Simulation summary

| crystal | space group | theory | result | observed |
|---|---|---|---|---|
| Mo3Mn3C | Fd-3m | DFT (r2SCAN) | crystallographic density Dx 8.52 g/cm³; energy above the convex hull of competing phases 11 meV atom⁻¹; E_coh 4.93 eV/atom; density of states at the Fermi level 0.52 per eV per atom | - |
| V2O5 | Cmcm | hybrid DFT (HSE06) | calculated E_gap 1.87 eV | V2O5 (orthorhombic layered (Pmmn)): optical gap 2.3 eV (single crystal, 300 K, transmission EELS) |
| NaWO3(OH)·H2O | P21 | r2SCAN+rVV10 | enthalpy of formation -1.75 eV/atom | - |
| Pd5As | C2/m | DFT (r2SCAN) | enthalpy of formation -0.27 eV/atom | - |
| CsSrBi | P4/nmm | r2SCAN+rVV10 | volume 49.1 Å³ per atom | - |
| Mo2IrB2 | Immm | r2SCAN+rVV10 | calculated E_gap 0.00 eV | - |
| TeI4F2 | I4/mmm | r2SCAN, from the optical spectrum | free-carrier plasma frequency ωp 4.04 eV | - |
| Pt2Sc2O7 | Fd-3m | DFT (r2SCAN) | volume 10.9 Å³ per atom | - |
| CaSn2F6 | Pnnm | DFT (r2SCAN) | enthalpy of formation -2.97 eV/atom | - |
| rock-salt scandium bismuthide | Fm-3m | DFT (r2SCAN) | plasma energy ħω_p (r2SCAN) 2.48 eV; r2SCAN resistivity of a square wire of width 8 nm at room temperature 68.7 μΩ·cm; Ziman resistivity ρe-ph at T = 77 K (r²SCAN) 2.97 μΩ·cm; r2SCAN phonon-limited TCR at room temperature 0.36 % per K; τ_Drude (300 K, r2SCAN) 40.7 fs; resistivity anisotropy ρ_max/ρ_min (r2SCAN) 1 | - |
| Lu3ScS2Br4 | P3m1 | r2SCAN+rVV10, from the optical spectrum | free-carrier plasma frequency ωp 2.44 eV | - |
| Nb2PN | P63/mmc | r2SCAN+rVV10 | crystallographic density Dx 7.16 g/cm³; energy above the convex hull of competing phases 229 meV atom⁻¹; E_coh 6.49 eV/atom; density of states at the Fermi level 0.50 per eV per atom | - |
| Li2V8Au3H7 | I4mm | DFT (PBEsol) | enthalpy of formation -0.26 eV/atom | - |
| ThMo2B6 | Immm | DFT (r2SCAN) | crystallographic density Dx 8.49 g/cm³; energy above the convex hull of competing phases 38 meV atom⁻¹; E_coh 6.57 eV/atom; density of states at the Fermi level 0.15 per eV per atom | - |
| LiI2 | P42/mnm | r2SCAN+rVV10 | calculated E_gap 0.00 eV | - |
| ScMoB4 | Immm | DFT (r2SCAN) | total magnetic moment per atom 0.00 Bohr magnetons per atom | - |